Calculated properties

According to TM, an O_{i} (q = 0) center in Ti5TaC5 (P-1, triclinic) (33-atom simulation cell, with respect to the elemental phases) (remark: doubtful: it includes the strain energy of another functional's geometry) has a formation enthalpy of -5.6 eV.
At the PBEsol+DMFT level, LaVNiP2 (I-4m2, tetragonal) shows a highest long-lived on-site d-electron moment in the paramagnetic (PM) phase of 0.790 Bohr magnetons and a largest equal-time local magnetic moment of any d shell of 1.996 Bohr magnetons.
At the PBEsol level, Ir substituting for Pb in pyrite-type PbO2 (Pa-3) (1 in 8) (remark: doubtful: the moment doesn't fit the electron count, so bands are partly filled on this k-mesh) shows a net spin magnetization integrated over the cell of 1.465 Bohr magnetons and a maximum atom-resolved spin moment of 0.652 Bohr magnetons.
At the r²SCAN level, Zr substituting for In in Zn2InPN4 (Pmn21) (1 in 4) shows an a-axis lattice constant of 6.475 Å, a lattice parameter b of 5.493 Å, a lattice parameter c of 5.208 Å, a ⟨d_NN⟩ (dopant site, 4-fold coordination) of 2.148 Å and a relative change in mean atomic volume of 0.623 %.
According to r²SCAN, the (11-20) surface of Ru3Ir (P-6m2) (5.4 Å film) has a work function of 4.6 eV.
According to vdW-DF2, a V_{In} (q = 0) center in Sc5In2Al (I4/mmm, tetragonal) (32-atom simulation cell) has a density of states within about 0.4 eV of the Fermi energy of 1.292 states/eV per atom.
At the r²SCAN level, F substituting for O in BaAuO2 (P63/mmc) (1 in 16) shows an a-axis lattice constant of 4.234 Å, a lattice parameter c of 12.03 Å, a mean nearest-neighbor distance d_NN of the dopant site of 2.058 Å and a relative change in mean atomic volume of 0.409 %.
According to EAM (force field), Fe5Pt2PdNi2 (Pmmm) has a lowest optical-branch frequency at the BZ center (negative for an imaginary mode) of 35.56 cm^-1.
At the PBEsol level, Cs2PdH2 (I4/mmm, tetragonal) shows a C11 of 25.89 GPa, a C12 of 12.98 GPa, a C13 of 5.01 GPa, a C33 of 31.88 GPa, a C44 of -0.14 GPa and a Hill-averaged shear modulus G_H of 4.05 GPa.
According to rev-vdW-DF2, a two-dimensional crystal of HfTaTi2Se8 (C2/m, monoclinic) (1L) has a work function of 5.2 eV.
According to r²SCAN, In5Ga3N8 (Pm, monoclinic) has a calculated max. energy gap near E_F of 0.521 eV and a calculated HOMO-LUMO gap of 0.521 eV.
As measured, undoped La2ZnTiO6 (P21/c) has a band gap of 3.9 eV (powder, diffuse reflectance). At the r2SCAN50 level, a Se_{O} center (site 3 of 3) in lanthanum zinc titanate (La2ZnTiO6) (P21/c, monoclinic) (1 of 24 replaced) shows a calculated max. energy gap near E_F of 7.196 eV and a calculated HOMO-LUMO gap of 7.196 eV.
According to SCAN+rVV10, the (10-10) surface of Mg6IrPd2 (P-3m1) (7.9 Å film) has a γ_surf of 1.4 J/m².
According to HSE06, Cd substituting for Zn in ZnO2 (Pa-3) (1 in 16) has an a-axis lattice constant of 4.913 Å, a ⟨d_NN⟩ (dopant site, 6-fold coordination) of 2.256 Å and a relative change in mean atomic volume of 1.714 %.
At the GAM level, a Pd_{Y} (q = 0) center in YPdSn (P31m, trigonal) (27-atom simulation cell) (remark: doubtful: it relaxed to a cell whose proportions differ from the given one's by over 8%) shows a density of states within about 0.4 eV of the Fermi energy of 0.515 states/eV per atom.
According to PBEsol, Cu2HPS4 (P1, triclinic) has a static dielectric constant of 11.
At the r²SCAN level, a (11-20)-oriented surface of NaAg2TlSe2 (P-3m1, trigonal) (11.1 Å thick) shows an electron affinity of 3.9 eV.
At the r2SCAN+rVV10 level, a Be_{Si} center (site 2 of 2) in silica (SiO2) (P212121, orthorhombic) (x_Be = 12.5%) shows a net spin magnetization integrated over the cell of 2 Bohr magnetons and a maximum atom-resolved spin moment of 0.431 Bohr magnetons.
According to r²SCAN, PdPt7Te12 (Pm, monoclinic) (remark: doubtful: it includes the strain energy of another functional's geometry) has an E_f of -0.4 eV/atom.
At the r2SCAN+D3(BJ) level, a two-dimensional crystal of WReS2Se2 (Cm, monoclinic) (layer count 2) shows a spectral absorptance of the suspended film at a wavelength of 589 nm of 8.393 % and a spectral absorptance of the suspended film at a wavelength of 193 nm of 25.72 %.
At the vdW-DF-cx level, Au2Ag (Cmcm, orthorhombic) shows a density of states within about 0.4 eV of the Fermi energy of 0.269 states/eV per atom.
At the BEEF-vdW level, Ti2WMoC3 (P1, triclinic) shows a density of states within about 0.4 eV of the Fermi energy of 0.370 states/eV per atom.
According to PET-OMAD-S (machine-learned potential), Cd substituting for Mg (site 2 of 3) in Ba2Mg4InGa3 (P-4m2) (1 in 16) has a substitutional energy of -0.2 eV.
At the PBEsol+DMFT level, TaMnPd6 (P4/mmm) shows a highest long-lived on-site d-electron moment in the paramagnetic (PM) phase of 4.159 Bohr magnetons and a largest equal-time local magnetic moment of any d shell of 4.229 Bohr magnetons.